First-principles data

Compound & Symmetry & Case & Method & Result & measured \\
\hline
LaYZn2P2O2 & R3m & temperature: 300, mass of: Y, mass: 138.9 & Boltzmann equation in PET-MAD, on a structure that the potential relaxed and DFT didn't, with Y's mass set to 138.9 & mean phonon thermal conductivity at 300 K from ML-potential Boltzmann transport with mass substitution on one element 5.95 W/mK; maximum directional κ$_{lat}$ at T = 300 K from the phonon BTE with an ML potential and an artificial mass for one element 7.27 W/mK; lowest directional κ$_L$ at 300 K from the phonon Boltzmann transport equation using a machine-learning interatomic potential, with one element's mass modified 3.31 W/mK; κ$_L$,max/κ$_L$,min at 300 K with the mass of one element altered (MLIP, BTE) 2.20; average isotopically pure lattice thermal conductivity at 300 K (BTE, machine-learning potential, atomic mass of one element changed) 6.08 W/mK; mean frequency-normalised phonon broadening at 300 K from Boltzmann transport using an ML force field with one element's atomic mass artificially changed 2.19 % & - \\
Sn$_3$W$_2$O$_9$ & P2$_1$/c & - & r²SCAN & average volume per atom 19.2 A^3/atom & - \\
ordered K$_{0.5}$Na$_{0.5}$SnSb & P3m1 & temperature: 300, bands: hse06, carriers: electrons, doping: 19 & perturbation theory (r2SCAN) & ion-clamped dielectric constant passed to AMSET 10.8 & - \\
PbHfO$_3$ & R3c & - & HSE & calculated minimum direct band gap 4.08 eV; calculated band gap with SOC 3.78 eV & PbHfO3 (perovskite, Pbam): band gap 3.4 eV (optical measurement) \\
SrCa3Cd2 & P6/mmm & - & r²SCAN & compression modulus 22 GPa & - \\
LiZrTe$_2$ & P$\bar{3}$m1 & - & r2SCAN+D4 & net magnetization 0.00 Bohr magnetons per atom & - \\
Li2SrS2 & Pnma & - & HSE06+D3 & net magnetization 0.00 Bohr magnetons per atom & - \\
ScZr4N4 & I4/m & (110) surface & r²SCAN & WF 2.65 eV & - \\